Within DFT (LDA), Ge2Sb2S5 (Cm) (+1.6% uniaxial strain along [001]) (remark: doubtful: the cells may differ in a second way, such as a distortion that only some of them made, so their differences needn't come from the stated change) is found to have a computed band-gap energy of 0.3 eV.
YLuSi2O7 (C2, No. 5) (biaxial ε∥ = -1.6%, (001) plane) was studied in DFT (LDA), where its computed band-gap energy equals 4.7 eV.
SnGeSi2O8 (Immm) was studied in DFT-PBEsol, where its computed band-gap energy equals 2.4 eV.
Within DFT-PBE, NaMoO2 (R-3m, No. 166) (+2.4% biaxial strain in (0001), no Poisson relaxation) is found to have a computed band-gap energy of 0.0 eV.
Within SCAN, ZrTiSi4 (F222, No. 22) (+2.4% strain applied along the [100] axis) is found to have a computed band-gap energy of 0.0 eV.
Within HSE06@PBE, beta-disodium disulfide (+1% biaxial strain in (0001), no Poisson relaxation) is found to have a computed band-gap energy of 2.4 eV.
LaTaO4 (C2/c) was studied in HSE06+D3(BJ), where its computed band-gap energy equals 5.7 eV.
Within GW (G₀W₀@PBE), 2H-MoTe2 (P63/mmc) is found to have a computed band-gap energy of 1.0 eV. In experiments on it, the band gap is 1.0 eV (indirect, bulk).
Within DFT-PBEsol, HfTi3O8 (P2/c, No. 13) (P2/c-ordered, unlike-pair fraction 50%) is found to have a computed band-gap energy of 2.4 eV.
Within PBEsol+D3(BJ), BaAl2 (Fd-3m, No. 227) (in the unit cell of CaAl2) is found to have a computed band-gap energy of 0.0 eV.
Within DFT (r2SCAN), Ta2O5 (C2/m) (started as C2/m) is found to have a computed band-gap energy of 3.7 eV. In experiments on Ta2O5 (phase not stated), the band gap is 3.9 eV.
Within DFT-PBEsol, Sn3Ge (C2/c) is found to have a computed band-gap energy of 0.0 eV.
alpha-quartz silicon(IV) oxide (P3221, No. 154) (biaxial ε∥ = +1.6%, (0001) plane) was studied in DFT (LDA), where its computed band-gap energy equals 5.8 eV. In the lab, unstrained SiO2 (quartz, P3121) shows a band gap of 9.0 eV (approximate).
Within PBE+D4, Ga2PSb (P-4m2, No. 115) (biaxial ε∥ = +1.5%, (001) plane) (remark: doubtful: the gap is so narrow that the bands may be crossed or inverted) is found to have a computed band-gap energy of 0.1 eV.
Within HSE06@PBE, HfGe4SiN8 (R3m) (+0.8% biaxial strain in the (10-10) plane) is found to have a computed band-gap energy of 3.0 eV.
CdZn3Se4 (P-43m) (+1.6% biaxial strain in the (001) plane, other dimensions held) was studied in AM05, where its computed band-gap energy equals 1.1 eV. In the lab, CdZn3Se4 (alloy, F-43m) shows a band gap of 2.46 eV (film, 15 K, photoluminescence).
Within hybrid DFT (HSE06), SrCd2As2 (P-3m1) (on the lattice of SrCu2As2) is found to have a computed band-gap energy of 1.0 eV.
Within PBE0@PBE, an atomically thin sheet of BiSbSeTe2 (isotropic in-plane strain of -3%) (remark: doubtful: the step to a band edge, which was taken from another method's bands, may not hold here) is found to have a computed band-gap energy of 1.8 eV.
Ba2SnPbO6 (I4/mmm) was studied in TPSS, where its computed band-gap energy equals 0.0 eV.
Within DFT-PBEsol, Na3AsSe4 (P-421c, No. 114) (+2.25% biaxial strain in (001), no Poisson relaxation) is found to have a computed band-gap energy of 0.5 eV.
RuFeCS (Pmn21, No. 31) was studied in hybrid DFT (HSE06), where its computed band-gap energy equals 0.0 eV.
Within HSE06@PBE, CaSnZr2O6 (P4/mmm, No. 123) is found to have a computed band-gap energy of 4.0 eV.
Ga2S3 (R-3c) (on the lattice of In2S3) was studied in DFT-PBE, where its computed band-gap energy equals 0.0 eV. Experimentally, unstrained Ga2S3 (α) has a band gap of 3.42 eV (77 K, transmission and reflectivity).
orthorhombic silicon(IV) sulfide (biaxial ε∥ = +1.6%, (001) plane) was studied in HSE06@PBE, where its computed band-gap energy equals 3.8 eV.
CdNiTe2 (R-3m, No. 166) (in the unit cell of MnNiTe2) was studied in DFT-PBEsol, where its computed band-gap energy equals 0.0 eV.
Within revPBE, MoReSe4 (P-6m2) (on the lattice of MoReS4) is found to have a computed band-gap energy of 0.0 eV.
Within hybrid DFT (HSE06), SnO2 (C2/c) is found to have a computed band-gap energy of 2.6 eV. Experimentally, SnO2 (P42/mnm) has a band gap of 3.5 eV (approximate).
CoAuSb4 (C2/m, No. 12) was studied in DFT-PBE, where its computed band-gap energy equals 0.0 eV.
Within r2SCAN+rVV10, TaPt2Te6 (C2/m, No. 12) (at 4.5 GPa) is found to have a computed band-gap energy of 0.0 eV.
Within DFT-PBE, K2PbSnBr6 (P4/mmm, No. 123) (at 2 GPa) is found to have a computed band-gap energy of 0.6 eV.
HfTaNb4N6 (Pm) (-1.2% uniaxial strain along [010]) was studied in DFT (r2SCAN), where its computed band-gap energy equals 0.0 eV.
ZnTe (F-43m) (+1.5% uniaxial strain along [110]) was studied in PBE0@PBE, where its computed band-gap energy equals 2.6 eV. Experimentally, unstrained ZnTe (cubic, F-43m) has a band gap of 2.26 eV (300 K).